Computed values

- pyrite FeS2 (Pa-3): GGA-PBEsol (remark: without LO-TO splitting) highest optical phonon frequency at Γ 442 1/cm [expt.: highest zone-centre phonon 430 cm⁻¹ (pyrite, cubic, single crystal, 300 K, micro-Raman)]
- NaNCO (R3m, no. 160), at 2 GPa: GW (G0W0@PBE) theoretical band gap Eg 7.7 eV
- Mg₂Ni₃N (R3̄m, no. 166): r²SCAN V/N 11 Å³ per atom
- TiWN₂ (P6̄m2, no. 187): MACE-MPA-0 (machine-learned potential) V/N 10 Å³ per atom
- cubic potassium calcium trifluoride: HSE theoretical band gap Eg 8.4 eV [expt.: KCaF3 (Pnma): band gap 10.86 eV]
- silver subfluoride (Ag₂F), ε_[11̄00] = -1%, uniaxial: r²SCAN DOS near EF (about ±0.2 eV) 0.111 states/eV per atom, intraband plasma frequency ωp (isotropic average) 4.792 eV, bulk resistivity × MFP, directional mean 23.41 10⁻¹⁶ Ω m², E(ε) − E(0) 0.261 meV/atom, uniaxial stress σ (positive in tension) -0.581 GPa
- Hf₂TaC₂N (P3̄m1, no. 164): r²SCAN DOS near EF (about ±0.2 eV) 0.225 states/eV per atom, Hill shear modulus 200.2 GPa, E_Hill 485.9 GPa, C11 537.7 GPa, C12 138.2 GPa, C13 167.3 GPa
- 3R-CaSi2 (R-3m): WC theoretical band gap Eg 0.0 eV [expt.: band gap 0 eV (3-layer polytype, metallic, no gap)]
- B2 PdCu (Pm-3m): r²SCAN (remark: doubtful) DOS near EF (about ±0.2 eV) 0.577 states/eV per atom
- theta-TaN (P-6m2), +4.5% uniaxial strain along [0001], other dimensions held: DFT-LDA DOS near EF (about ±0.2 eV) 0.035 states/eV per atom, E(ε) − E(0) 54.10 meV/atom, uniaxial stress σ (positive in tension) 35.71 GPa
- BaHgO2 (R-3m): r2SCANh theoretical lowest direct bandgap 3.773 eV
- Sr2PbO3 (Immm): GGA-PBEsol min. optical phonon freq. at Γ (imag. as negative) -158.7 1/cm
- c-boron monoarsenide, under biaxial strain of +1.5% in the (001) plane: r²SCAN mh* (harmonic average over directions) 0.210 m_0, E(ε) − E(0) 5.747 meV/atom, mean in-plane normal stress in the tension-positive convention 4.649 GPa
- VTaO₄ (I4̄m2, no. 119): MACE-MPA-0 (machine-learned potential) bulk modulus B 143 GPa
- α-titanium, at 9 GPa: r²SCAN (remark: without LO-TO splitting) highest optical phonon frequency at Γ 212 1/cm
- ScAlNAs (P3m1, no. 156): MACE-MPA-0 (machine-learned potential) bulk modulus B 84 GPa